{"formula": "WMo₂Ru₅", "sg": "Fmm2", "xc": "PBEsol", "cell volume per atom [Å3/atom]": 14.1}
{"formula": "RbCrF₆", "sg": "R3̄", "xc": "LDA", "cell volume per atom [Å3/atom]": 13.0}
{"formula": "WTi₅C₆", "sg": "P6̄m2", "xc": "r2SCAN", "cell volume per atom [Å3/atom]": 10.7}
{"formula": "AgPN2", "sg": "I-42d", "xc": "r²SCAN+rVV10", "cell volume per atom [Å3/atom]": 10.9}
{"formula": "Ti2Sn", "sg": "P63/mmc", "case": "at 12 GPa", "xc": "LDA", "cell volume per atom [Å3/atom]": 15.9, "expt.": "Ti2Sn (P63/mmc) at ambient pressure: volume = 17.81 Å³/atom (diffraction)"}
{"formula": "HfO2", "sg": "P42/nmc", "case": "-2.4% biaxial strain in the (100) plane", "xc": "rev-vdW-DF2", "cell volume per atom [Å3/atom]": 10.7, "expt.": "unstrained HfO2 (P21/c): volume = 11.53 Å³/atom (diffraction)"}
{"formula": "TiVGe", "sg": "I4/mmm", "xc": "OFR2", "cell volume per atom [Å3/atom]": 14.8}
{"formula": "NbCo3Al2", "sg": "P4/mmm", "case": "at 20 GPa", "xc": "PBEsol", "cell volume per atom [Å3/atom]": 11.1}